Computed values

MgCo2Zn3Si2 (space group P3m1, No. 156) by vdW-DF2 (remark: doubtful: it includes the strain energy of another functional's geometry) -> formation energy -0.15 eV/atom
Ag2BiSb (space group Pmma, No. 51), superlattice with 1/1 periodicity by WC -> density of states within about 0.4 eV of the Fermi level 0.436 states/eV per atom
Y4Ru2Zn2BC (space group P4/mmm, No. 123), superlattice with 1/1 periodicity by DFT-r2SCAN -> formation energy -0.42 eV/atom
FeNi4 (space group I4/m, No. 87) by TASK -> magnetic moment 1.17 μB/atom [measured: FeNi4 (fcc, Fm-3m): saturation moment per atom 1 μB (0 K)]
tetragonal barium dioxide (space group I4/mmm, No. 139) by BEEF-vdW -> volume 17.3 Å³/atom [measured: volume 16.52 Å³/atom (diffraction)]
Fe4Co2SiGe (space group Pmn21), 2 + 2 superlattice by DFT (LDA) -> magnetic moment 1.20 μB/atom
TiWCoCu (space group Pm, No. 6) by DFT-PBEsol (remark: doubtful) -> largest spin moment on one atom 0.132 μB
Ta4MnP (space group P4/mcc, No. 124) by DFT-r2SCAN -> density of states within about 0.4 eV of the Fermi level 0.866 states/eV per atom